V₂MgO₆ in C2/c, #15; r2SCAN; net magnetization: 0.00 μB per atom
Y₃C₂ in C2/m, #12, (2 0 -1) surface; r2SCAN; surface energy σ: 0.95 J m⁻²
Lu₃₁CaLiO₄₆ in P1, #1; r2SCAN; mean atomic volume: 14.2 Å³/atom
CoBaN in Pnma, #62, neutral nitrogen vacancy, N-rich limit; r2SCAN; E_form: 3.15 eV
Cs₂SiSe₄ in C2/m, #12; HSEsol; net magnetization: 0.00 μB per atom
Bi₂Ba₅O₂ in Pnma, #62; r²SCAN+rVV10; net magnetization: 0.00 μB per atom
β-TeO₃; HSE06; calculated lowest direct bandgap: 3.11 eV; calculated band-gap energy (incl. SOC): 3.08 eV [observed: band gap 3.25 eV (VF3-type rhombohedral (phase I, beta-TeO3), powder)]
L12 Al₃Gd; r2SCAN; net magnetization: 0.00 μB per atom
AlVP₄O₁₄ in P-1, #2; DD-RSH-CAM; bandgap calculated with the DD-RSH-CAM functional: 4.16 eV
SnHg₂SiP₄ in I-4, #82, hydrogen in an interstitial position; the study of a defect (r²SCAN, against HSE06's band edges); defect formation energy E_f (E_F at midgap, most favorable chemical potentials): 1.03 eV
Cd4SeS3 in I-42m, Cl on S's site; the study of a defect (r²SCAN, against HSE06's band edges); defect formation energy E_f (E_F at midgap, most favorable chemical potentials): -0.31 eV
Ir₂Ba₇O₁₄ in P1, #1; r2SCAN; net magnetization: 0.00 μB per atom
Sr₂BaNa₄K₂O₆ in P-3m1, #164; r²SCAN+rVV10; net magnetization: 0.00 μB per atom
AlZnCu₂Pt₄ in P4/mmm, #123, (1 1 3) surface; r2SCAN; surface energy σ: 1.76 J m⁻²
BiKTe₂ in R-3m, #166; HSE06; calculated bandgap: 1.65 eV
MgRbAs in P4/nmm, #129; r2SCAN; mean atomic volume: 28.6 Å³/atom